According to LDA, Pt2Al3 (space group P-3m1) has a ΔH_f of -1.0 eV per atom. In the lab, it shows a formation enthalpy of -475 kJ/mol (quoted from the de Boer and Pretorius compilations). According to AM05, w-BN (space group P63mc) (+2.25% shear strain between [11-20] and [0001]) has a calculated min. direct gap of 8.275 eV. In the lab, BN (hexagonal (layered), P63/mmc) shows a smallest direct gap of 6.42 eV (film, 300 K, photocurrent excitation spectroscopy). At the revPBE level, B2NAs (space group P-4m2) (+3% uniaxial strain along [110]) shows a cell volume per atom of 10 Å3/atom. At the PBEsol level, rock-salt SrS (space group Fm-3m) shows a bulk modulus of 53 GPa. In the lab, SrS (Fm-3m) shows a bulk modulus of 58 GPa (powder). At the LDA level, Zr2Ga (space group I4/mcm) shows a cell volume per atom of 19 Å3/atom. Experiment gives it a volume of 20.39 Å³/atom (diffraction). According to HSE06@PBE, Al2BN3 (space group I-4m2) has a calculated band gap of 4.3 eV. According to r2SCAN, α-zirconium (space group P6_3/mmc) (at 4 GPa) has a lowest zone-center optical phonon frequency (negative if imaginary) of 84.80 cm⁻¹, a ρ_ph(300 K) in the ab plane of 44.15 uOhm cm, a c-axis electron-phonon resistivity at 300 K of 36.26 uOhm cm, a total EPC strength λ of 0.574 and an electron mean free path at 300 K of 3.893 nm. When Zr (P63/mmc) at ambient pressure is measured, the resistivity is 41 μΩ cm (293 K, soft) and the electron–phonon coupling constant is 0.41 (empirical value). When Zr (hcp, P63/mmc) at ambient pressure is measured, the resistivity is 40 μΩ cm (293 K). According to PBE, KAg3Cl4 (space group Pm-3m) has a bulk modulus of 34 GPa.